Benchmark for borcarite (Ca4Mg[B4O6(OH)6](CO3)2)

Volume: lab: 9.28 Å³/atom (diffraction) | calculated: r2SCAN+rVV10 9.18 Å³/atom
Density: lab: 2.77 g/cm³ (borcarite, measured specific gravity) | calculated: r2SCAN+rVV10 2.82 g/cm³